Computed values

DFT (r2SCAN) run on Ti2VSi6 [Fddd] finished: heat of formation = -0.5 eV/atom
r2SCANh run on Cu2(OH)F3 [Pc] finished: heat of formation = -1.6 eV/atom
DFT (r2SCAN) run on Sr2VReO6 [I4/mmm] finished: heat of formation = -2.7 eV/atom
HSEsol run on K2AgPtCl6 [P21/c] finished: heat of formation = -1.2 eV/atom
rev-vdW-DF2 run on Na2Mg2BiSb [P4mm] finished: heat of formation = -0.5 eV/atom
r2SCAN+rVV10 run on NbSeBr3 [P2/c] finished: heat of formation = -1.0 eV/atom
r2SCAN+U run on Cs2KTiF6 [Immm] finished: heat of formation = -3.4 eV/atom
optB86b-vdW run on SiH3F [Cmc21] finished: heat of formation = -0.8 eV/atom
DFT-PBE run on hexagonal Sb2Te finished: heat of formation = -0.1 eV/atom
DFT (r2SCAN) run on Lu2YBi3 [P63/mcm] finished: heat of formation = -1.0 eV/atom
r2SCAN+U run on Cs2Ti2O5 [Fdd2] finished: heat of formation = -2.8 eV/atom
DFT (r2SCAN) run on CsCuF3 [Cmcm] finished: heat of formation = -2.3 eV/atom
DFT (r2SCAN) run on LiNiH2 [R-3m] finished: heat of formation = -0.2 eV/atom
DFT (r2SCAN) run on Na2CaPbO4 [C2/m] finished: heat of formation = -1.9 eV/atom
DFT (r2SCAN) run on NaVO(PO4) [Cmme] finished: heat of formation = -2.5 eV/atom
DFT-PBE run on ZrFeP [Pnma] finished: heat of formation = -1.1 eV/atom
DFT (r2SCAN) run on NH4Cl [P-43m] finished: heat of formation = -0.7 eV/atom; vs experiment: NH4Cl (solid, Pm-3m): formation enthalpy = -314.4 kJ/mol (298 K)
DFT (r2SCAN) run on Fe2TiS4 [C2/m] finished: heat of formation = -0.9 eV/atom
DFT (r2SCAN) run on La3MgCo3C3 [Pmmm] finished: heat of formation = -0.1 eV/atom
r2SCAN+rVV10 run on Li3VO4·8H2O [P1] finished: heat of formation = -1.4 eV/atom
r2SCAN+rVV10 run on KCuPdSe5 [P21/m] finished: heat of formation = -0.5 eV/atom
DFT-PBE run on PrGa2 [P6/mmm], spin-unpolarized finished: heat of formation = -0.7 eV/atom; vs experiment: PrGa2 (P6/mmm): formation enthalpy = -207.9 kJ/mol (high-temperature direct synthesis calorimetry)
HSEsol run on K5NaS3 [Amm2] finished: heat of formation = -1.1 eV/atom
r2SCAN+rVV10 run on BePdF6 [P1] finished: heat of formation = -2.2 eV/atom